Simulation summary

Within PBE, Fe3Cr [R-3m] (remark: not the ground state; doubtful) is found to have a net magnetic moment μ of 0.86 μ_B/atom.

Within MACE-MPA-0 (machine-learned potential), B2NP [P-4m2] (remark: doubtful: it relaxed to a cell whose proportions differ from the given one's by over 8%) is found to have a K0 of 168 GPa.

Within r²SCAN, BaAl2PbO6 [P4/mmm] (at 1.5 GPa) is found to have a N(E) within ~0.2 eV of EF of 0.446 states/eV per atom.

Within optB88-vdW, beta-BiI [C2/m] is found to have an atomic volume of 41.4 Å³ per atom. In the lab, it shows a volume of 39.78 Å³/atom (diffraction).

Within PBEsol, MgPbS2 [P3m1] is found to have a calculated band gap of 0.45 eV.

Within PET-OMAD-S (machine-learned potential), Y4Pd4SiBi [P4/m] (remark: without LO-TO splitting) is found to have a top zone-centre optical mode of 196 cm⁻¹.

AlFeBi2O6 [R3] ([0001], [11-20] shear strain component = +1.12%) was studied in PBEsol, where its mean nearest-neighbour (NN) spacing equals 1.994 angstrom, its distance from bismuth to the closest atom in its first coordination shell equals 2.301 angstrom and its maximum distance from Bi to its first-shell neighbors equals 2.475 angstrom.

PbSi3C [C2/m] was studied in LDA, where its N(E) within ~0.2 eV of EF equals 0.223 states/eV per atom.

Within AM05, RuNbO4 [Cmmm] is found to have a N(E) within ~0.2 eV of EF of 0.633 states/eV per atom, a spin polarisation near the Fermi level of -39.60 % and a maximum atom-resolved spin moment of 0.504 μ_B.

SnZrPb2O6 [P4/mmm] was studied in PBEsol, where its atomic volume equals 13.9 Å³ per atom.

Ni2BaP2 [I4/mmm] (-2% biaxial strain parallel to (001)) was studied in PBE, where its N(E) within ~0.2 eV of EF equals 0.760 states/eV per atom, its strain energy per atom equals 5.333 meV atom⁻¹ and its average in-plane normal stress (+ tensile, − compressive) equals -1.929 GPa.

zinc-blende SiC was studied in PBEsol, where its atomic volume equals 10.4 Å³ per atom. Experiment gives it a volume of 10.35 Å³/atom (diffraction).